At the DFT-PBE level, wurtzite GaN (10-10) (5.6-Å-thick slab) shows an electron affinity χ of 3.91 eV. As measured, it has an electron affinity of 4.06 eV ((10-10) face, scanning tunnelling spectroscopy in vacuum).
At the DFT-r2SCAN level, ordered Mg0.5Zn0.5S0.5Se0.5 (11-20) (P3m1) (8.0-Å-thick slab) shows an electron affinity χ of 3.18 eV.
According to DFT-r2SCAN, a freestanding sheet of V2MoO8 (remark: doubtful) has an electron affinity χ of 7.25 eV.
At the DFT-HSE06 level, a freestanding sheet of ordered BiSbSe0.5S0.5Te2 shows an electron affinity χ of 4.37 eV.
At the DFT (LDA) level, the (001) face of moganite (SiO2) (13.7-Å-thick slab) shows an electron affinity χ of 4.99 eV. In the lab, SiO2 (amorphous) shows an electron affinity of 0.9 eV (298 K).
At the DFT-PBEsol level, Ga2AlP3 (100) (I-4m2) (5.8-Å-thick slab) shows an electron affinity χ of 5.16 eV.
At the PBEsol+D3(BJ) level, In2AlSb3 (100) (I-4m2) (4.5-Å-thick slab) shows an electron affinity χ of 3.63 eV.
According to DFT (LDA), a freestanding sheet of WSSe (R3m) (3-layer) (remark: doubtful) has an electron affinity χ of 3.56 eV.
According to WC, beta-Ga2O3 (100) (C2/m) (11.9-Å-thick slab) has an electron affinity χ of 5.13 eV. Measurements on the (100) surface of Ga2O3 (C2/m) find an electron affinity of 4 eV (single crystal, (100) face, photoemission spectroscopy).
At the DFT-PBE level, the (010) surface of SnGeO4 (P21/c) (9.4 Å film) shows an electron affinity χ of 6.48 eV.
At the r2SCAN+D3(BJ) level, ferroelectric LiTaO3 (11-20) (10.3-Å-thick slab) shows an electron affinity χ of 3.24 eV.
According to SCAN, a film with its surfaces parallel to the (001) planes of SrSnP (~9 Å thick, indexed on the ordered crystal's axes, outermost Sn replaced by In) has an electron affinity χ of 4.61 eV.
According to HSE06@PBE, GeSi5 (11-20) (P3m1) (5.8 Å thick hydrogen-passivated film) has an electron affinity χ of 3.06 eV.
At the DFT-PBEsol level, monoclinic Ag2CO3 (001) (14.8-Å-thick slab) shows an electron affinity χ of 5.38 eV.
According to LAK, the (001) surface of AlPO4 (P21) (13.5 Å film) has an electron affinity χ of 3.31 eV.
According to DFT-r2SCAN, SnSi2Ge3 (11-20) (P3m1) (6.0 Å thick hydrogen-passivated film) has an electron affinity χ of 3.12 eV.
According to DFT-HSE06, Ga2S3 (110) (Imm2) (13.7-Å-thick slab) has an electron affinity χ of 3.61 eV.
According to DFT-PBE, a freestanding sheet of ordered Bi2S1.5Te1.5 has an electron affinity χ of 4.84 eV.
According to DFT (LDA), ordered Mg0.5Zn0.5Se (11-20) (R3m) (4.0-Å-thick slab) has an electron affinity χ of 3.60 eV.
According to DFT (LDA), a freestanding sheet of ordered GaTe0.5Se0.5 (R3m) (3-layer) (remark: doubtful) has an electron affinity χ of 4.05 eV.
At the PBE+D3(BJ) level, a sheet of Mg2ClBr3 (P2/m) (2 layers) shows an electron affinity χ of 2.54 eV.
At the DFT-r2SCAN level, a sheet of Hf3TiS8 shows an electron affinity χ of 5.47 eV.
At the SCAN level, a freestanding sheet of Sb2S3 (C2/m) (3-layer) shows an electron affinity χ of 4.89 eV.
At the DFT-PBE level, GeC5Si2 (010) (Cm) (6.0-Å-thick slab) shows an electron affinity χ of 4.72 eV.
At the DFT-PBEsol level, ordered Sc0.6In0.2Al0.2N (010) (Imm2) (4.5-Å-thick slab) shows an electron affinity χ of 2.89 eV.
At the TPSS level, a freestanding sheet of BiSb3S2Te4 shows an electron affinity χ of 4.35 eV.
According to DFT-HSE06, sphalerite ZnTe (110) (8.6-Å-thick slab) has an electron affinity χ of 2.96 eV. Experiment gives ZnTe (F-43m) an electron affinity of 3.5 eV (approximate value).
According to DFT-PBEsol, γ-CuBr (110) (3.9-Å-thick slab) has an electron affinity χ of 3.23 eV.
According to DFT-r2SCAN, the (11-20) surface of Al3PAs2 (P3m1) (8.0 Å film) has an electron affinity χ of 4.17 eV.
According to DFT-r2SCAN, the (11-20) surface of Al3P2As (P3m1) (5.9 Å film) has an electron affinity χ of 5.14 eV.
At the r2SCAN+D3(BJ)-ATM level, ordered Sr0.5Ca0.5Zn2P2 (010) (C2/m) (4.0-Å-thick slab) shows an electron affinity χ of 2.49 eV.
According to vdW-DF-C09, InSb-I (110) (6.9-Å-thick slab) has an electron affinity χ of 4.26 eV. When the (110) surface of InSb (F-43m) is measured, the electron affinity is 4.59 eV (single crystal, (110) face, photoelectric threshold minus gap).